First-principles data

Crystal	Symmetry	System	Functional	Remark	Result	experimental value
rutile-type NiF2	-	-	r2SCAN0	-	calculated band gap 7.88 eV	band gap 9.0 eV
half-Heusler HfNiSi	-	+2.25% strain applied along the [001] axis	optB86b-vdW	-	atomic volume 16.1 A^3/atom	-
Cd4TeSSe2	P3m1	biaxially strained by +3% in the (0001) plane	PET-MAD-S 1.6 (machine-learned potential)	-	atomic volume 30.3 A^3/atom	-
CsCl-type AuLi	Pm-3m	-	rVV10	-	density of states within about 0.2 eV of the Fermi energy 0.233 states/eV per atom; G_Hill 12.57 GPa; Young's modulus E in the Hill approximation 35.07 GPa; elastic modulus C11 57.82 GPa; elastic modulus C12 54.47 GPa; elastic modulus C44 34.28 GPa	-
Ge2CO6	C2	-	DFT-PBEsol	-	volumetric mass density 4.197 g cm⁻³; mean NN distance 1.547 Å; cell length a 7.688 Å; cell length b 4.941 Å; c-axis lattice parameter 5.276 Å; angle β between the conventional lattice vectors a and c 90.23 degrees	-
Ni2NCl	P-4m2	-	DFT-PBEsol	-	cell length a 2.924 Å; c-axis lattice parameter 5.813 Å; volumetric mass density 5.574 g cm⁻³; mean NN distance 1.959 Å	-
orthorhombic BaCl2	Pnma	-	HSE06@PBE	-	calculated band gap 6.36 eV	-
B2 AuMn	-	-	MS2	not the ground state	net magnetization 2.13 μ_B/atom	-
SrCeH6	R-3m	-	MACE-MPA-0 (machine-learned potential)	-	bulk modulus K 58 GPa	-
SrTiO3	Amm2	-	DFT-PBEsol	-	volumetric mass density 5.154 g cm⁻³; mean NN distance 2.062 Å; cell length a 3.889 Å; cell length b 5.511 Å; c-axis lattice parameter 5.517 Å; smallest separation between any titanium atom and another atom 1.895 Å	SrTiO3 (Pm-3m): density 5.122 g/cm³ (293 K)
Ga2AlPAs2	Imm2	-	DFT-PBE	-	cell length a 4.009 Å; cell length b 4.011 Å; c-axis lattice parameter 16.95 Å; volumetric mass density 4.231 g cm⁻³; mean NN distance 2.441 Å	-
B6P	R-3m	at 3 GPa	MACE-MPA-0 (machine-learned potential)	-	atomic volume 8.8 A^3/atom	-
In8Se5S3	P3m1	-	PBE+D3(BJ)	-	harmonic mean of the directional hole effective masses 0.157 m_e	-
PdAu2In3	Cmmm	-	DFT-PBE	doubtful	density of states within about 0.4 eV of the Fermi energy 0.376 states/eV per atom	-
InGaAlAs3	Cm	-0.5% uniaxial strain along [001]	HSE06@PBE	-	calculated direct gap Eg,dir 1.308 eV	-
Mg2Cd3Zn3O8	P3m1	biaxially strained by -1.2% in the (11-20) plane	DFT-PBEsol	-	ΔE vs. the undeformed cell 1.850 meV/atom; average in-plane stress (tensile positive) -1.684 GPa	-
TiVO4	I-4m2	-3.6% strain applied along the [001] axis	DFT (LDA)	-	net magnetization 0.15 μ_B/atom	-
rock-salt TiN	Fm-3m	+0.5% strain applied along the [001] axis	PET-OMat-S (machine-learned potential)	-	ΔE vs. the undeformed cell 0.320 meV/atom; longitudinal stress in uniaxial tension (+) or compression (−) 2.166 GPa	-
PbZnTe2	P63mc	-	DFT-PBE	-	electron band mass 0.34 m_e	-
h-BN	-	biaxially strained by -1% in the (0001) plane	HSE06@PBE	-	calculated band gap 4.86 eV	unstrained BN (hexagonal, P63/mmc): band gap 6.4 eV (approximate)
TiMoSi4	P2/c	-	BLYP	-	enthalpy of formation -0.15 eV per atom	-
Ti4TeO3	P-6m2	-	PBE+U	-	density of states within about 0.2 eV of the Fermi energy 0.988 states/eV per atom	-
Si3GeSn2	I-4m2	strained +2.25% in shear between [001] and [110]	HSE06@PBE	-	calculated band gap 0.72 eV	-
Na2SeO	P63mc	-	DFT-PBE	-	atomic volume 19.7 A^3/atom	-
SrAl2PbO6	R32	-	SevenNet-0 (machine-learned potential)	without LO-TO splitting	highest phonon wavenumber at q = 0 (without LO–TO splitting) 687 1/cm	-
Al2Ge2O5	P-3m1	-	DFT (LDA)	-	atomic volume 10.6 A^3/atom	-
Pb5SnS3Se3	Cm	-	DFT-PBEsol	-	cell length a 21.93 Å; cell length b 4.220 Å; c-axis lattice parameter 7.307 Å; volumetric mass density 7.750 g cm⁻³; mean NN distance 2.939 Å; angle β between the conventional lattice vectors a and c 109.5 degrees	-
B20 CoSi	P213	ε_biax = +1% in the (001) plane, all other strains zero	PET-OMat-S (machine-learned potential)	without LO-TO splitting	highest phonon wavenumber at q = 0 (without LO–TO splitting) 414 1/cm	unstrained CoSi (P213): highest zone-centre phonon 420 cm⁻¹ (single crystal, infrared reflectivity)
wurtzite AlP	P63mc	+2% biaxial strain in the (0001) plane	DFT-PBEsol	-	cell length a 3.936 Å; c-axis lattice parameter 6.272 Å; volumetric mass density 2.287 g cm⁻³; mean NN distance 2.380 Å; shortest P–neighbor distance in the first coordination shell 2.380 Å; longest P–neighbour distance in the first coordination sphere 2.395 Å	unstrained AlP (cubic, F-43m): density 2.4 g/cm³ (300 K)
Mn2Ir2SnSi	Pmn21	biaxially strained by +2% in the (001) plane	PET-OMat-S (machine-learned potential)	-	atomic volume 15.8 A^3/atom	-
In4P3Sb	Amm2	-	SevenNet-l3i5 (machine-learned potential)	-	minimum optical phonon frequency ω_min at the Γ point (imaginary modes negative) 42.61 1/cm	-
CoPdSi4	R-3m	-	DFT-PBE	-	density of states within about 0.4 eV of the Fermi energy 0.228 states/eV per atom	-